First-principles data

GaLiPd2 (1 0 1) (space group P4/mmm) / DFT (r2SCAN) / E_vac − E_F 4.3 eV
CrInN11OSn3Zn7 (space group Pmn21) / r2SCAN with the gap of HSE06, with independent particles / Im(ñ) of the film at 193 nm 1.15 / film refractive index at 193 nm 2.20
AlFO5Se2 (space group P2/c) / r2SCAN+D4 / magnetic moment 0.0 μ_B/atom
Ca3Hg3Sb4 (space group I-43d) / DFT (r2SCAN) / mean atomic volume 28 Å^3/atom
Er2GaSi (space group Pmc21) / r2SCAN+rVV10 (remark: 4f moments left out) / maximum local magnetic moment 0.03 μB / magnetization 0.02 T / absolute spin polarisation at the Fermi level 18 %
KSbTi (space group P4/nmm) / DFT (r2SCAN) / mean atomic volume 30 Å^3/atom
As4Ga2HgSi (space group I-42m) / r2SCAN+rVV10 / shear modulus G 42 GPa / modulus of elasticity in tension 105 GPa
hexagonal OZr (space group P-62m) / hybrid DFT (HSE06) / calculated band gap 0.0 eV
Bi2O5Te (space group Cmc21) / hybrid DFT (HSE06) / mean atomic volume 17 Å^3/atom [measured: Bi2O5Te (Aem2): volume 16.48 Å³/atom (diffraction)]
Ca5Si2N6 (space group C2/m), temperature: 300 / Boltzmann equation in r2SCAN / average phonon linewidth-to-frequency ratio at 300 K from the Boltzmann transport equation with r2SCAN 3.13 % / r2SCAN BTE coherent share of κ_lat at 300 K 29.18 %
TiNbBi2 (space group P4mm) / DFT (PBEsol) / electron-phonon resistivity ρ_e-ph at 300 K in the lowest-resistivity direction (SOC included) 15.12 μΩ-cm / maximum-to-minimum directional resistivity ratio including the spin-orbit interaction 13.02 / Ziman electron-phonon resistivity at 77 K with SOC 3.82 μΩ-cm / phonon-limited (1/ρ)(dρ/dT) at T = 300 K (with SOC) 0.358 % per K / Drude relaxation time at 300 K with spin-orbit coupling 22.2 fs / ħω_p (PBEsol+SOC) 3.18 eV
CoIr2KTe8 (space group P-1) / DFT (r2SCAN) / calculated band gap 0.1 eV
NaNbO2 (space group P63/mmc) / DFT (r2SCAN) / D_calc 5.64 g/cc / decomposition energy (negative if stable) -88 meV per atom / cohesive energy 5.76 eV atom⁻¹
AlB12Mg3Ti2 (space group P6mm), spin-orbit: if heavy / anisotropic Eliashberg theory in r2SCAN / anisotropic Eliashberg T_c (r2SCAN, with any spin-orbit correction) 40.6 K
GeMgN2 (space group P41212) / DFT (r2SCAN) / enthalpy of formation -0.7 eV atom⁻¹
H7In6O14Sn (space group P1) / DFT (r2SCAN) / mean atomic volume 10 Å^3/atom
LaAlSiO (space group P4/nmm) / hybrid DFT (HSE06) / magnetic moment 0.0 μ_B/atom
2H-MoTe2 (space group P63/mmc) / r2SCAN+rVV10 / κ_L along the highest-κ direction at 300 K (r2SCAN, BTE) 26.13 W/m-K
GaP2Rb (space group P21), temperature: 900, bands: hse06, carriers: holes, doping: 19 / AMSET without the carriers' screening of phonons (r2SCAN's bands fitted to HSE06's, with spin-orbit coupling) / μ_h (AMSET, 900 K) 2 cm²/(V s) / μ_h (AMSET, 900 K, second-best axis) 2 cm²/(V s) / relative contribution of polar optical phonons to hole scattering in the pure crystal at 900 K 88 % / inverse hole lifetime due to polar phonons in the impurity-free crystal at 900 K 441.4 per ps / hole mobility at p = 10¹⁹ cm⁻³ and 900 K (AMSET) 2 cm²/(V s) / electrical conductivity σ computed with AMSET for 10¹⁹ cm⁻³ hole doping at 900 K 3 S/cm
BNi4Si (space group Pnma) / DFT (r2SCAN) / mean atomic volume 10 Å^3/atom
I2Zr (space group P63/mmc) / G₀W₀@r2SCAN / fast impact-ionisation onset E_onset (electrons, G0W0) 2.4 eV / fast impact ionisation onset E_onset for holes (G₀W₀) 4.5 eV / G0W0 quasiparticle lifetime of electrons 15 eV above the conduction band minimum 0.46 fs / calculated G₀W₀ QP energy gap taken as input to the ionization rates 0.95 eV [measured: I2Zr (α (β-MoTe2 type), P21/m): band gap 0.1 eV (approximate, electrical)]
B5C2 (space group C2/c) / r2SCAN+rVV10 / mean atomic volume 7 Å^3/atom
CsZn2Sb2 (space group I4/mmm), (001) surface / DFT (r2SCAN) / E_vac − E_F 1.3 eV
Nb9O40Sc10Ta (space group C2) / DFT (r2SCAN) / magnetic moment 0.0 μ_B/atom
MgBeF4 (space group I41/a), temperature: 300 / Boltzmann equation in PET-MAD, on a structure that the potential relaxed and DFT didn't / off-diagonal fraction κ_OD/κ_L at 300 K (phonon Boltzmann transport, MLFF) 22.13 % / Γ_4ph/Γ_total of heat-carrying modes (300 K, BTE, ML potential) 15.4 % / phonon MFP at 50% of cumulative κ_L at 300 K from the Boltzmann transport equation with an MLIP 2.2 nm / BTE-calculated a-axis lattice thermal conductivity κ_L at T = 300 K using a machine learning potential (MLP) 4.13 W/m-K / lattice contribution to the thermal conductivity along b at 300 K (Boltzmann transport, ML interatomic potential) 4.13 W/m-K / lattice thermal conductivity along the c axis at 300 K (BTE, MLIP) 2.06 W/m-K
Ge2Lu3Si2 (space group Immm) / DFT (r2SCAN) / magnetic moment 0.0 μ_B/atom
Al3Ca3Ge3KO14 (space group Cm), gap: G0W0 / the Bethe-Salpeter equation (on r2SCAN's bands, from G0W0's gap) / calculated optical gap (first bright exciton, based on the G₀W₀ band gap) 5.71 eV
AlBe8LiMg2N8 (space group C2/m) / hybrid DFT (HSE06) / calculated band gap 5.4 eV
Be2CuGaTe4 (space group I-4) / DFT (r2SCAN) / mean atomic volume 25 Å^3/atom
CaRh2As2 (space group I4/mmm), spin-orbit: if heavy / isotropic Eliashberg theory in r2SCAN / isotropic Eliashberg T_c (r2SCAN, SOC-corrected where applicable) 3.1 K
CuKTe (space group P63/mmc) / r2SCAN+rVV10 / magnetic moment 0.0 μ_B/atom
Br2ClI3NbTl (1 1 1) (space group P1) / r2SCAN+rVV10 / surface energy γ 0.1 J/m^2